First-principles data

Within DFT-PBE, tetragonal ordered Mo<sub>0.5</sub>W<sub>0.5</sub>O<sub>3</sub> (P4mm) (-2.4% [110] uniaxial strain) is found to have an atomic volume of 14 Å³/atom. cubic CdIn<sub>2</sub> (Fm-3m) was studied in SevenNet-0 (machine-learned potential), where its polycrystalline shear modulus in the Voigt-Reuss-Hill approximation equals 5.29 GPa, its Young's modulus (Voigt–Reuss–Hill average) equals 15.19 GPa, its elastic modulus C<sub>11</sub> equals 42.73 GPa, its elastic modulus C<sub>12</sub> equals 37.10 GPa, its elastic modulus C<sub>44</sub> equals 8.07 GPa and its Poisson's ratio (Voigt–Reuss–Hill average) equals 0.435. B1 YBi was studied in DFT-PBEsol, where its atomic volume equals 30 Å³/atom. ZrMoCN (P3m1) (+3% uniaxial strain along [0001]) was studied in DFT (LDA), where its DOS within ~0.2 eV of E<sub>F</sub> equals 0.743 states/eV per atom, its ⟨v<sub>F</sub>⟩ equals 3.017 10⁵ m/s, its E<sub>strain</sub> equals 11.10 meV/atom and its uniaxial normal stress (compression negative) equals 11.73 GPa. orthorhombic SrHfO<sub>3</sub> (Imma) was studied in DFT-r2SCAN, where its calculated minimum direct energy gap equals 4.630 eV. When SrHfO3 (Pnma) is measured, the band gap is 6.1 eV (film, spectroscopic ellipsometry). Fe3RhN (Pm-3m) (-1.6% biaxial strain in the (111) plane) was studied in DFT (LDA), where its unit cell dimension a equals 3.690 Å, its ρ<sub>calc</sub> equals 9.409 g/cm^3, its mean nearest-neighbor separation equals 1.993 Å, its d<sub>min</sub>(Rh–first shell) equals 2.583 Å, its d<sub>max</sub> from Rh to its first coordination shell equals 2.634 Å and its lattice strain Δd/d<sub>0</sub> of the (111) planes equals 1.286 %. trigonal ordered WS<sub>0.5</sub>Se<sub>1.5</sub> (P3m1) was studied in rev-vdW-DF2, where its calculated energy gap equals 0.7 eV. Within DFT-r2SCAN, trigonal YAlBN<sub>3</sub> (P3m1) is found to have an atomic volume of 11 Å³/atom.